Simulation summary

Q: What does r2SCAN+rVV10 give for SrGe$_3$ (space group R$\bar{3}$m)?
A: The net magnetization is 0.0 μB per atom.

Task: estimate the r2SCAN+U+rVV10 result for FeAsO4 (space group P-1).
Answer: K$_0$ 39 GPa

Task: estimate the r²SCAN result for Ta$_4$PtZn$_2$(10$\bar{1}$2) (space group P6/mmm).
Answer: surface energy 2.5 J m-2

Q: What does r2SCAN+rVV10 give for PbBr$_2$(110) (space group Pca2$_1$)?
A: The IP is 6.7 eV.

Task: estimate the HSE result for Sr2P7I (space group P213).
Answer: calculated E$_g$ (direct) 2.84 eV

Task: estimate the r2SCAN+rVV10 result for RbSnGeSiP$_3$ (space group Pnma).
Answer: degree of elongation of the equilibrium particle shape 1.05, flatness of the Wulff construction 1.57, dominant facet family's share of the equilibrium crystal shape (ECS) area 38 %, average surface energy of the equilibrium crystal shape 0.55 J m-2, formation energy E$_f$ of 5 nm NPs -0.215 eV per atom and particle sphericity from the Wulff construction 0.88

Task: estimate the r²SCAN result for Sc$_{16}$Ge$_{11}$I (space group P$\bar{4}$).
Answer: max. atomic moment 0.21 μ_B, μ_0M_s 0.06 T, abs(P(E$_F$)) 82 % and E(lowest non-FM order) − E(FM) 6 meV per magnetic atom

Task: estimate the the study of adsorption in BEEF-vdW (on RPBE's structures) result for Ba$_6$Ag$_5$(001) (space group Immm).
Answer: BEEF-vdW ensemble uncertainty in the H adsorption energy 0.14 eV, BEEF-vdW uncertainty in the adsorption energy of CO 0.36 eV and BEEF-vdW ensemble uncertainty in the adsorption energy difference between H and CO 0.26 eV

Task: estimate the PBEsol ΔSCF, scaled to measurement result for BaMg$_2$GaAlN$_4$ (space group P2/m).
Answer: est. first 4f-to-5d transition energy of Ce(III) in absorption 2.41 eV

Task: estimate the r2SCAN+rVV10 result for BeInAl$_2$AsSe$_4$ (space group P1).
Answer: calculated band gap E$_g$ 2.5 eV

Task: estimate the r²SCAN result for Sc$_4$TaC$_3$SBr (space group R3m).
Answer: dominant facet family's share of the equilibrium crystal shape (ECS) area 61 %, degree of elongation of the equilibrium particle shape 1, particle sphericity from the Wulff construction 0.73 and formation energy E$_f$ of 5 nm NPs -1.124 eV per atom

Task: estimate the r2SCAN+rVV10 result for BiCo$_2$SbS$_2$ (space group P2$_1$).
Answer: net magnetization 0.0 μB per atom

Q: What does r2SCAN+rVV10 give for NaSnN (space group P6$_3$mc)?
A: The density ρ is 5.01 g/cm^3, the ΔE vs. competing phases is -18 meV/atom and the E$_{coh}$ per atom is 3.36 eV per atom.

Q: What does r²SCAN give for TaW$_2$Mo$_5$Ge$_4$Si$_{12}$ (space group P4/mmm)?
A: The heat of formation is -0.3 eV per atom.

Task: estimate the r²SCAN result for Lu$_2$ZnSe$_4$ (space group Pnma).
Answer: V/N 26 Å^3/atom

Q: What does r2SCAN+rVV10 give for KNb$_{13}$Bi$_2$ (space group P4/nmm)?
A: The net magnetization is 0.0 μB per atom.